In3GaSe2S2 (R3m) was studied in HSE06+D3(BJ) (remark: without LO-TO splitting), where its top zone-centre optical mode equals 302 cm^-1. Al3InAs4 (P3m1, #156) was studied in rev-vdW-DF2 (remark: without LO-TO splitting), where its top zone-centre optical mode equals 365 cm^-1. ZrTiNb2N2 (Pm) was studied in GGA-PBEsol (remark: without LO-TO splitting), where its top zone-centre optical mode equals 594 cm^-1. In4P3Bi (Amm2) was studied in PET-MAD-S 1.6 (machine-learned potential) (remark: without LO-TO splitting), where its top zone-centre optical mode equals 305 cm^-1. V6Pb2BaO18 (C2, #5) (+4.5% shear strain between [001] and [010]) was studied in r²SCAN (remark: without LO-TO splitting), where its top zone-centre optical mode equals 984 cm^-1. Within PET-MAD-S 1.6 (machine-learned potential), B1 GaSb (remark: without LO-TO splitting) is found to have a top zone-centre optical mode of 105 cm^-1. In the lab, GaSb (zinc blende, F-43m) shows a highest zone-centre phonon of 225.6 cm⁻¹ (Raman scattering). BaB2HfO6 (R-3) (-1% uniaxial strain along [11-20]) was studied in MACE-MPA-0+D3(BJ) (machine-learned potential) (remark: without LO-TO splitting), where its top zone-centre optical mode equals 1211 cm^-1. Within GGA-PBEsol, LuInOSe2 (P4/nmm) (remark: without LO-TO splitting) is found to have a top zone-centre optical mode of 509 cm^-1.